Simulation summary

When Pd (Fm-3m) is measured, the volume is 14.75 Å³/atom (diffraction). SG4 gives Pd in R-3m an average volume per atom of 15 Å3/atom. As measured, Ag3AsS4 (Pmn21) has a volume of 22.33 Å³/atom (diffraction). PET-MAD-S 1.6 (machine-learned potential) gives orthorhombic silver thioarsenate in Pmn2₁ an average volume per atom of 22 Å3/atom. vdW-DF3-opt2 predicts that monoclinic ordered Sn₀.₂₅Si₀.₁₂₅Ge₀.₆₂₅ in Cm has an average volume per atom of 25 Å3/atom. PET-OMat-S (machine-learned potential) predicts that tetragonal TeSe₂ in P4₁2₁2 has a formation energy from the elements of 0.1 eV/atom. PBEsol gives orthorhombic ordered Ba₀.₅Sr₀.₅CaSn in Pmn2₁ (remark: doubtful: the gap is so narrow that the bands may be inverted) a directionally averaged hole effective mass (harmonic mean) of 0.349 m0. r2SCAN+D3(BJ) gives rhombohedral La₂SeF₂Cl₂ in R3̄m a computed smallest direct gap of 3.054 eV. r2SCAN+D3(BJ)-ATM gives trigonal NaKPH in P3m1 an average volume per atom of 22 Å3/atom. HSE12 gives MoC in Cmcm (at 4 GPa) a density of states N(E) averaged over approximately E_F ± 0.2 eV of 0.345 states/eV per atom and an average Fermi velocity of 7.953 10⁵ m/s. PET-OMat-S (machine-learned potential) gives orthorhombic CdPbTe₂ in Pmc2₁ an average volume per atom of 41 Å3/atom. r2SCAN gives rhombohedral KBrCl₂ in R3̄m an average volume per atom of 40 Å3/atom. WC gives tetragonal AgAuMg₆ in I4/mmm a computed electronic band gap of 0.0 eV. WC gives rhombohedral ordered Mg₀.₄Hg₀.₂Zn₀.₄Te in R3m a directionally averaged hole effective mass (harmonic mean) of 0.180 m0. In experiments on unstrained AlSb (phase not stated), the smallest direct gap is 2.3 eV (0 K, at zone centre). LDA gives tetragonal aluminum antimonide in P4₂/mnm (ε_[110] = -0.5%, uniaxial) a computed smallest direct gap of 0.892 eV. MS0 gives orthorhombic Zn₂Pt₄ScYSr₂ in C222 a formation energy from the elements of -0.8 eV/atom. evGW0@r2SCAN gives ZnGeO3 in Amm2 a computed smallest direct gap of 4.461 eV. PET-MAD-S 1.6 (machine-learned potential) predicts that cubic GaCuLaSc in F4̄3m has an average volume per atom of 22 Å3/atom.